First-principles data

Within r2SCAN0, ordered In$_{0.2}$Ga$_{0.8}$N [Imm2] is found to have a calculated maximum gap around the Fermi energy of 3.114 eV and a calculated occupied-unoccupied gap of 3.114 eV. In experiments on In0.2Ga0.8N (alloy, P63mc), the band gap is 2.58 eV (film, 51 nm, band-edge photoluminescence peak).
Within rev-vdW-DF2, hafnium-site tantalum (site 2 of 3) in Hf$_3$S$_4$Te$_2$ [P3m1] (1 in 12) (remark: doubtful: it includes the strain energy of another functional's geometry) is found to have an energy of substitution of 2.36 eV.
Gold-site arsenic in Hf$_4$AuGeN$_2$ [P$\bar{6}$m2] (1 in 4) was studied in TASK, where its average DOS within approximately ±0.4 eV of the Fermi level equals 0.324 states/eV per atom.
The (110) surface of CuAsTe3 [Cmc21] (12.4 Å film) was studied in DFT (r2SCAN), where its mean nearest-neighbour (NN) spacing equals 2.619 Å, its distance between the top and bottom atomic planes of the slab equals 11.06 Å and its closest atom–atom distance equals 2.520 Å.
A neutral cadmium-site vacancy (site 6 of 8) in ordered CdS$_{0.125}$Se$_{0.875}$ [P3m1] (48-atom cell, from the pure elements) was studied in SevenNet-0 (machine-learned potential), where its ΔE$_f$ equals 2.63 eV.
The (100) surface of K3NiO2 [P42/mnm] (12.0 Å film) was studied in r2SCAN+rVV10, where its workfunction equals 2.05 eV.
Within MEAM (force field), the (100) surface of Ti$_2$NiAl [I4/mmm] (6.2 Å film) is found to have a surface energy of 2.10 J/m^2.
Within hybrid DFT (HSE06), the (001) surface of cadmium sulfide [P4$_2$/mnm] (10.4 Å film) is found to have a calculated lowest direct band-gap energy E$_{dir}$ of 2.510 eV. When bulk CdS (wurtzite, P63mc) is measured, the band gap is 2.45 eV.
Within DFT-PBEsol, the (10$\bar{1}$0) surface of MgIn$_2$P$_2$ [P6$_3$/mmc] (13.6 Å film) is found to have a surface energy of 1.16 J/m^2.
The (11$\bar{2}$0) surface of zirconium(IV) nitride [R$\bar{3}$m] (8.5 Å film) was studied in HISS, where its electron affinity (EA) equals 1.78 eV.
Zr substituting for Nb in Ti3NbAl2C2 [P3m1] (1 in 4) was studied in PET-MAD-S 1.6 (machine-learned potential), where its energy of substitution equals 0.03 eV.
Within HSE12, BaCuP$_2$O$_7$ [P$\bar{1}$] (remark: doubtful) is found to have a calculated maximum gap around the Fermi energy of 4.995 eV.
Within DFT (r2SCAN), a neutral Au vacancy in Ti4AuInN2 [P-6m2] (32-atom cell) is found to have a mean radial shift ⟨Δr⟩ of the defect's first neighbours (negative if inward) of -0.012 Å and a largest atomic shift in the host crystal of 0.036 Å.
A neutral oxygen-site vacancy in Ba$_2$CdTeO$_6$ [R$\bar{3}$] (30-atom cell) was studied in DD-r2SCANH, where its calculated maximum gap around the Fermi energy equals 2.528 eV and its calculated occupied-unoccupied gap equals 2.528 eV. When undoped Ba2CdTeO6 (I4/m) is measured, the band gap is 3.3 eV (powder, diffuse reflectance).
Within DFT-PBEsol, the (100) surface of Nb$_4$Ru$_5$Ni [C2/m] (13.4 Å film) is found to have a workfunction of 3.80 eV.
Within DFT-PBEsol, a neutral H interstitial in ZrTi2N3 [P-3m1] (48-atom cell, from the pure elements) is found to have a ΔE$_f$ of 1.72 eV.
The (100) surface of Ca$_2$MoO$_5$ [C2] (8.6 Å film) was studied in LAK, where its calculated band gap equals 3.25 eV.
Within r2SCAN+SOC, Hf substituting for Ca (7-fold site) in CaGe2 [P-3m1] (1 in 12) is found to have an average DOS within approximately ±0.4 eV of the Fermi level of 0.274 states/eV per atom.
Within HISS, Cr$_3$GaN [R$\bar{3}$m] is found to have an average DOS within approximately ±0.4 eV of the Fermi level of 0.521 states/eV per atom.
MgLu$_2$TiO$_6$ [R$\bar{3}$] was studied in r2SCAN+rVV10, where its volume equals 11.3 Å³ per atom.
Within DFT (r2SCAN), an O substitutional on S (O(S)) in Cd3SSeTe [P63mc, No. 186] (1 in 6) is found to have an energy of substitution of 0.08 eV.
The (100) surface of trinickel silicide [I4/mmm] (5.2 Å film) was studied in hybrid DFT (HSE06), where its average DOS within approximately ±0.2 eV of the Fermi level equals 0.645 states/eV per atom.
Within DFT (r2SCAN), the (11$\bar{2}$0) surface of vanadium aluminum carbide [R3m] (8.6 Å film) is found to have a surface energy of 2.97 J/m^2.
Hg$_2$NiTeO$_6$ [R$\bar{3}$] was studied in DFT (r2SCAN) (remark: not the ground state), where its a-axis length equals 5.490 Å and its unit-cell parameter c equals 13.61 Å.